At the HSE06@PBE level, Sr3P4 (No. 43) (+4.5% strain applied along the [001] axis) shows a calculated smallest direct gap of 1.749 eV. At the GGA-PBEsol level, chromium(II) fluoride (CrF2) (No. 14) (+1.5% strain applied along the [100] axis) shows a volume of 13.0 Å³/atom. As measured, unstrained CrF2 (P21/c) has a volume of 12.96 Å³/atom (diffraction). At the Stillinger-Weber (force field) level, a 2D sheet of molybdenum diselenide (MoSe2) (uniaxial strain ε_yy = -1.2%, y in-plane and ⊥ shortest lattice vector) shows an energy relative to the unstrained cell of 1.485 meV/atom and a uniaxial stress, positive in tension of -1.251 N/m. According to GGA-PBE, BaSrF2Cl2 (No. 74) (+1.5% [001] uniaxial strain, lateral dimensions fixed) has a mean electron effective mass of 0.60 m_e. According to HSE06@PBE, SrCaHf2O6 (No. 225) has a calculated band gap of 5.59 eV. According to GGA-PBEsol, Ti2RhAl (No. 123) has a volume of 14.8 Å³/atom. At the PET-MAD-S 1.6 (machine-learned potential) level, HfZrTiN3 (No. 156) (remark: without LO-TO splitting) shows a highest zone-center phonon frequency of 537 cm-1. At the PBE+D3(BJ) level, chromium trioxide (CrO3) (No. 40) (+3% strain applied along the [100] axis) shows an energy relative to the unstrained cell of 3.449 meV/atom and a uniaxial stress, positive in tension of 2.732 GPa. At the HSE06@PBE level, zinc-blende ZnS (F-43m) (+2.4% shear strain between [001] and [110]) shows a calculated band gap of 3.33 eV. In the lab, unstrained ZnS (β, F-43m) shows a band gap of 3.6 eV (0 K). According to GGA-PBE, MgRuO3 (No. 148) has a density of states within about 0.2 eV of the Fermi level of 0.369 states/eV per atom, a spin polarisation near the Fermi level of -94.25 % and a largest spin moment on one atom of 1.514 μB. According to GGA-PBEsol, a 2D sheet of lead selenide (PbSe) has a mean electron effective mass of 0.11 m_e. According to GGA-PBEsol, lithium antimonide (Li3Sb) (No. 225) has a calculated band gap of 0.71 eV. In experiments on Li3Sb (Fm-3m), the band gap is 1.25 eV (β). According to DFT-LDA, WC-type hafnium monosulfide (No. 187) has a lowest optical phonon at the zone centre (negative if imaginary) of 322.1 cm⁻¹. At the GGA-PBE level, SrAl2ZrO6 (No. 155) (same cell size and shape as SrAl2TiO6) shows a mean distance to the nearest neighbour of 1.964 Å and a mean distance from the Zr site to its 3 nearest neighbours of 2.061 Å. According to PBE+D3(BJ), ZrPtS4 (P2/m) (-1% uniaxial strain along [010]) has a volume of 19.6 Å³/atom. At the GFN1-xTB (tight binding) level, Ga3AlP3As (Cm) (+2.4% biaxial strain in the (001) plane) shows a volume of 22.9 Å³/atom. At the GGA-PBEsol level, BaCaHfZrO6 (No. 47) (at a pressure of 9 GPa) shows a longest distance from Hf to its first shell of neighbours of 2.029 Å and a change in volume of -4.668 %. At the GGA-PBE level, orthorhombic barium iodide (+3% (001) biaxial strain) (remark: without LO-TO splitting) shows a highest zone-center phonon frequency of 98 cm-1. According to GGA-PBE, Pd3Au3Sn2 (No. 166) has a volume of 18.1 Å³/atom. According to DFT-LDA, pyrite-type CdSe2 has a volume of 23.1 Å³/atom. According to r²SCAN, rock-salt indium nitride has a density of 8.474 g/cm³, a mean distance to the nearest neighbour of 2.328 Å, a lattice constant a of 4.657 Å and a mean distance from the In site to its 6 nearest neighbours of 2.328 Å. Measurements on InN (hexagonal, P63mc) find a density of 6.88 g/cm³ (298 K). At the rev-vdW-DF2 level, TiSiC2 (P-6m2) shows a formation energy of 0.21 eV/atom. At the GGA-PBEsol level, NiAl2 (No. 164) (remark: doubtful: differences from other cells or methods may come from unequal k-meshes, smearings or other settings) shows a lowest optical phonon at the zone centre (negative if imaginary) of 170.6 cm⁻¹. According to GGA-PBEsol, GePb3C3Sn (No. 160) has a density of states within about 0.2 eV of the Fermi level of 0.381 states/eV per atom. According to GGA-PBE, PbSiCSn (No. 156) has a density of 6.691 g/cm³, a mean distance to the nearest neighbour of 2.260 Å, a lattice constant a of 3.494 Å, a lattice constant c of 8.593 Å and a mean distance from the Pb site to its 3 nearest neighbours of 3.292 Å. According to GGA-PBEsol, Si2HfMo2N5 (No. 160) (same cell size and shape as Si2VMo2N5) has a mean distance to the nearest neighbour of 1.976 Å and a mean distance from the Hf site to its 6 nearest neighbours of 2.264 Å. At the TPSS level, Sn2AsI (No. 166) (at a pressure of 6 GPa) shows a density of states within about 0.2 eV of the Fermi level of 0.163 states/eV per atom and a mean Fermi velocity of 6.335 10⁵ m/s. At the r²SCAN+rVV10 level, Ta3PbS6 (No. 193) shows a density of states within about 0.4 eV of the Fermi level of 0.251 states/eV per atom. According to MACE-MPA-0 (machine-learned potential), CaCeCuO4 (No. 39) (+0.5% (001) biaxial strain) has an energy relative to the unstrained cell of 0.335 meV/atom and a mean in-plane stress, positive in tension of 0.816 GPa. According to GGA-PBE, CaAl2ZrO6 (No. 155) has a hole mass (harmonic mean over directions) of 0.992 m_e. According to vdW-DF, ordered Si0.5Ge0.125Sn0.375 (No. 3) (+1% strain applied along the [010] axis) has a calculated band gap of 0.00 eV. At the PBEsol+D3 level, CdSnO2 (P4mm) (remark: doubtful: it includes the strain energy of another functional's geometry) shows a formation energy of -1.05 eV/atom.